First-principles data

According to TPSS, Cu2ZrP2 (P-3m1) has an electronic DOS in a window of about ±0.2 eV centered on the Fermi energy of 0.143 states/eV per atom.
At the MN15-L level, orthorhombic NbCuNi₆ (Cmmm, No. 65) shows an electronic DOS in a window of about ±0.2 eV centered on the Fermi energy of 0.991 states/eV per atom.
According to r²SCAN, Mo (Im-3m) (+1% uniaxial strain along [110], other dimensions held) has an electronic DOS in a window of about ±0.2 eV centered on the Fermi energy of 0.571 states/eV per atom, an average band velocity magnitude at EF of 8.333 10⁵ m/s, a direction-averaged ωp of 8.551 eV, a directionally averaged resistivity–mean free path product of 6.369 10⁻¹⁶ Ω m², a strain energy per atom of 2.222 meV/atom and a uniaxial stress σ (positive in tension) of 4.283 GPa. Measurements on Mo (Im-3m) find a product of resistivity and mean free path of 6.2 10⁻¹⁶ Ω m² (film, 295 K, by Fuchs' model, Fuchs-Sondheimer fit of resistivity against thickness). Measurements on unstrained Mo (Im-3m) find a plasma energy of 7.2 eV (295 K, Drude fit).
At the DFT-LDA level, orthorhombic MnPd₅ (Cmmm, No. 65) shows an electronic DOS in a window of about ±0.2 eV centered on the Fermi energy of 1.244 states/eV per atom, a degree of spin polarisation around EF of 23.72 % and a largest local spin magnetic moment μ_spin of 3.598 μB.
According to optB86b-vdW, tetragonal Ru₂Pt (I4/mmm, No. 139) has an electronic DOS in a window of about ±0.2 eV centered on the Fermi energy of 0.905 states/eV per atom, an average band velocity magnitude at EF of 5.322 10⁵ m/s, a direction-averaged ωp of 7.591 eV, a basal-plane Drude plasma energy ħω_p of 8.330 eV, a c-axis unscreened plasma energy of 5.839 eV and a directionally averaged resistivity–mean free path product of 5.420 10⁻¹⁶ Ω m².
At the GGA-PBEsol level, Sc5Au (C2/m) (remark: doubtful: the average over energy may be far from the value at the Fermi level itself, and can even change the other way) shows an electronic DOS in a window of about ±0.2 eV centered on the Fermi energy of 1.356 states/eV per atom.
At the MS1 level, cubic HfTiMoCu (F-43m, No. 216) shows an electronic DOS in a window of about ±0.2 eV centered on the Fermi energy of 0.730 states/eV per atom and an average band velocity magnitude at EF of 3.841 10⁵ m/s.
At the PBEsol+D3(BJ) level, orthorhombic Cu₃Zn₂Al (Cmmm, No. 65) (on the lattice of Au3Zn2Al) shows an electronic DOS in a window of about ±0.2 eV centered on the Fermi energy of 0.239 states/eV per atom.
At the PBEsol+SOC level, L12 Mn3Ge (Pm-3m) (+2% biaxial strain in the (001) plane) shows an electronic DOS in a window of about ±0.2 eV centered on the Fermi energy of 1.173 states/eV per atom, a largest local spin magnetic moment μ_spin of 2.388 μB and a largest single-atom μ_orb (magnitude) of 0.016 μB. In experiments on unstrained Mn3Ge (Pm-3m), the ordered moment is 0.87 μB (powder, for Mn, saturation magnetisation per Mn).
At the PBEsol+SOC level, trigonal Nb₂W₃C₂N₃ (P3m1, No. 156) shows an electronic DOS in a window of about ±0.2 eV centered on the Fermi energy of 0.213 states/eV per atom.
At the r²SCAN level, tetragonal NbRuCo₂ (P4/mmm, No. 123) shows an electronic DOS in a window of about ±0.2 eV centered on the Fermi energy of 0.911 states/eV per atom, an average band velocity magnitude at EF of 3.512 10⁵ m/s, a GH of 135.0 GPa, a Hill Young's modulus EH of 346.5 GPa, a single-crystal elastic constant C11 of 382.7 GPa and a single-crystal elastic constant C12 of 239.1 GPa.
At the r²SCAN level, V2SbS (R3m) shows an electronic DOS in a window of about ±0.2 eV centered on the Fermi energy of 1.107 states/eV per atom, an average band velocity magnitude at EF of 2.496 10⁵ m/s, a direction-averaged ωp of 3.830 eV, a basal-plane Drude plasma energy ħω_p of 4.240 eV, a c-axis unscreened plasma energy of 2.836 eV and a directionally averaged resistivity–mean free path product of 10.10 10⁻¹⁶ Ω m².